## Sc4Os7Ge6 (space group Im-3m, #229)
r²SCAN results
volume: 15.8 Å³/atom

## 1T-PtSe2 (space group P-3m1)
HSE06+D3 results
volume: 19.0 Å³/atom
expt.: volume = 20.18 Å³/atom (diffraction)

## YInTe3 (space group R3m)
r2SCAN+rVV10 results
volume: 33.0 Å³/atom

## Ag2PbTe2S (space group Cmc21, #36)
r2SCAN+rVV10 results
volume: 30.8 Å³/atom

## CaPd5Ge (space group P4/mmm, #123)
r²SCAN results
volume: 16.8 Å³/atom

## 8H-BaMnO3
r2SCAN+U results
volume: 13.2 Å³/atom
expt.: volume = 13.03 Å³/atom (diffraction)

## RhIrB (space group Pnma)
r²SCAN results
volume: 11.8 Å³/atom

## ordered Bi2Te2.5S0.5 (space group R-3m, #166)
optB86b-vdW results
volume: 33.2 Å³/atom

## Li3YBi2 (space group P-3m1)
r2SCAN+rVV10 results
volume: 22.4 Å³/atom

## BaYbCo4O7 (space group Cc, #9)
r2SCAN+U+rVV10 results
volume: 13.3 Å³/atom
expt.: BaYbCo4O7 (P31c): volume = 13.37 Å³/atom (diffraction)

## Al3Si (space group Pm-3m, #221)
r²SCAN results
volume: 15.3 Å³/atom

## ThWSi2 (space group Pnma)
r²SCAN results
volume: 19.0 Å³/atom

## Li3Nb6O11 (space group P-3m1, #164)
r²SCAN results
volume: 11.6 Å³/atom

## AgIn2AsTe2 (space group I-4m2, #119)
r²SCAN results
volume: 32.1 Å³/atom

## Y5AsS4 (space group Immm, #71)
r²SCAN results
volume: 21.8 Å³/atom

## Nd3Ag4Sn4 (space group Immm)
r²SCAN results
volume: 24.3 Å³/atom